Ta2MgC in P6_3/mmc
functional: MACE-MPA-0 (machine-learned potential)
volume: 15 Å³/atom

ZnMgO2 in P-6m2, +1.6% uniaxial deformation along [1-100]
functional: TASK
computed smallest direct gap: 3.534 eV
measured: ZnMgO2 (alloy, P63mc): band gap 4.5 eV (film)

AlGaIn4As6 in P3m1
functional: r2SCAN
lowest optical phonon at the zone centre (negative if imaginary): 30.83 cm⁻¹
mean lattice thermal conductivity at 300 K: 15.37 W/(m K)
lattice thermal conductivity across the c axis at 300 K: 17.56 W/(m K)
mean lattice thermal conductivity at 300 K with a single isotope of each element: 15.42 W/(m K)

Ag3Pt in Pm-3m, +3% strain along [111], no Poisson relaxation
functional: LDA
density of states within about 0.2 eV of the Fermi level: 0.318 states/eV per atom
mean Fermi velocity: 8.714 10⁵ m/s

AlFeMn2 in P4/mmm
functional: WC
remark: doubtful: it includes the strain energy of another functional's geometry
formation energy: -0.1 eV/atom

SnSi7 in I-42m, P = 1 GPa
functional: r2SCAN
remark: without LO-TO splitting
highest zone-center phonon frequency: 512 cm-1

BiAgSF2 in Cmcm
functional: r2SCAN
density: 6.557 g/cm³
mean distance to the nearest neighbour: 2.352 Å
lattice constant a: 3.831 Å
lattice constant c: 7.288 Å
mean distance from the F site to its 10 nearest neighbours: 2.851 Å

CaB2C2 in I4/mcm
functional: r2SCAN
mean lattice thermal conductivity at 300 K: 35.97 W/(m K)
lattice thermal conductivity across the c axis at 300 K: 46.12 W/(m K)
lattice thermal conductivity along the c axis at 300 K: 15.68 W/(m K)
mean lattice thermal conductivity at 300 K with a single isotope of each element: 39.96 W/(m K)

PbK2Sb2 in Ibam
functional: PBEsol
computed band gap: 0.0 eV

AgRb3I4 in Cmmm
functional: LDA
remark: doubtful: it includes the strain energy of another functional's geometry
formation energy: -1.3 eV/atom

Ca4Si2Se7S in Pm, biaxially strained by -0.8% in the (100) plane
functional: PBEsol0
computed band gap: 4.0 eV

cadmium carbodiimide in I-42d, (100) plane strained biaxially by +1.5%, remaining dimensions unchanged
functional: HSE06
computed smallest direct gap: 4.009 eV
energy relative to the unstrained cell: 3.900 meV/atom
mean in-plane stress, positive in tension: 2.378 GPa

AlGaP2 in R3m
functional: mBEEF
formation energy: -0.6 eV/atom

Zn3CaTe4 in P-4m2
functional: GW (G₀W₀@r²SCAN)
computed smallest direct gap: 2.403 eV

AgYSe2 in C2
functional: vdW-DF-cx
hole mass (harmonic mean over directions): 0.518 m_e

Al2GaAs3 in C222
functional: B3PW91
computed band gap: 2.4 eV

CdMgTe2 in P-4m2, biaxially strained by +2.4% in the (001) plane
functional: SG4
volume: 34 Å³/atom

AlIrPt2Co2 in P4mm
functional: r2SCAN
net magnetic moment: 0.7 μB/atom

ZrTa2C in Cmmm
functional: SG4
formation energy: -0.5 eV/atom

CrZnO3 in R-3
functional: PBEsol
formation energy: -1.7 eV/atom

MgAs2 in Pna21
functional: RS-DDH
computed band gap: 1.8 eV

D022 vanadium trialuminide, -0.8% uniaxial deformation along [100]
functional: LDA
volume: 14 Å³/atom

Sn3SeS5 in R3, -1.5% uniaxial deformation along [11-20]
functional: HSE06+D3(BJ)
remark: without LO-TO splitting
highest zone-center phonon frequency: 351 cm-1

InGaSbP in P4/nmm, on the lattice of InGaSbAs
functional: GAM
remark: doubtful
density of states within about 0.2 eV of the Fermi level: 0.462 states/eV per atom

Hg4SSeTe2 in I-42m, +2.4% uniaxial strain along [110], other dimensions held
functional: PET-OMat-S+D3(BJ) (machine-learned potential)
energy relative to the unstrained cell: 3.780 meV/atom
uniaxial stress, positive in tension: 1.574 GPa

Ru2MnV in P4/mmm
functional: PBEsol
volume: 13 Å³/atom

TlLaO3 in P6_3/mmc
functional: PBEsol
remark: without LO-TO splitting
highest zone-center phonon frequency: 571 cm-1

gallium(II) oxide in Immm
functional: DD-PBE0
computed smallest direct gap: 3.419 eV

Al3InN3As in R3m
functional: MACE-MPA-0 (machine-learned potential)
lowest optical phonon at the zone centre (negative if imaginary): 68.06 cm⁻¹

LuHg2AgSe2S2 in Cm
functional: r2SCAN
mean distance from the Lu site to its 4 nearest neighbours: 2.599 Å

Pt2MnMg in Cmmm
functional: r²SCAN+rVV10
density of states within about 0.4 eV of the Fermi level: 0.260 states/eV per atom
spin polarisation near the Fermi level: -8.42 %
largest spin moment on one atom: 4.142 μB

Ge3O4 in P2_1/c
functional: r²SCAN+rVV10
volume: 13 Å³/atom